Calculated properties

crystal & symmetry & system & theory & V/N [Å^3/atom] & measured \\
\hline
Ge4Si3C & Pm, #6 & - & rev-vdW-DF2 & 19.3 & - \\
H-phase Ti2AlC & - & external pressure of 12 GPa & DFT (PBE) & 13.0 & - \\
antiperovskite Ca3NBi & - & - & PET-OMat-S (machine-learned potential) & 23.8 & volume 23.36 Å³/atom (diffraction) \\
altaite (lead telluride) & - & - & DFT-LDA & 32.6 & volume 29.18 Å³/atom (diffraction) \\
Ag2CoP2O7 & C2/c, #15 & - & PBE+U & 14.6 & - \\
trichromium silicide & Pm-3n, #223 & under biaxial strain of +1% in the (110) plane & DFT (r2SCAN) & 11.3 & unstrained Cr3Si (Pm-3n): volume 11.81 Å³/atom (diffraction) \\
ZrNiSi2 & Pmn21, #31 & uniaxially strained by +3% along [001] & PET-OMat-S (machine-learned potential) & 14.7 & - \\
NiAs-type TiAs & P63/mmc & +1.6% biaxial strain in the (0001) plane & DFT (PBEsol) & 17.4 & - \\
gamma-silicon nitride & - & under biaxial strain of -0.75% in the (001) plane & MACE-MPA-0 (machine-learned potential) & 8.4 & unstrained Si3N4 (P63/m): volume 10.40 Å³/atom (295 K, diffraction) \\
Ag4AlVO6 & F222, #22 & uniaxially strained by +2% along [010] & PET-OMat-S (machine-learned potential) & 12.7 & - \\
WMoS4 & Pmn21 & - & PBE+D3(BJ) & 17.6 & - \\
Ge3SiO8 & R-3, #148 & under biaxial strain of -3% in the (10-10) plane & rigid-ion Morse (force field) & 8.5 & - \\